Computed values

monoclinic LuTaS4 (P2/c)
functional: r²SCAN
lowest zone-center optical phonon frequency (negative if imaginary): 66.54 cm-1

beta-GaS (P63/mmc)
functional: evGW0@r2SCAN
calculated minimum direct band gap: 3.371 eV
experimental value: smallest direct gap 2.92 eV (modulated reflectance at room temperature)

trigonal Pb2SnS2Te (P-3m1), [0001] axis strained uniaxially by +1.2%
functional: SCAN
calculated minimum direct band gap: 0.373 eV

TaW3Rh2 (Cmmm)
functional: MGGAC
density of states within about 0.2 eV of the Fermi energy: 0.547 states/eV per atom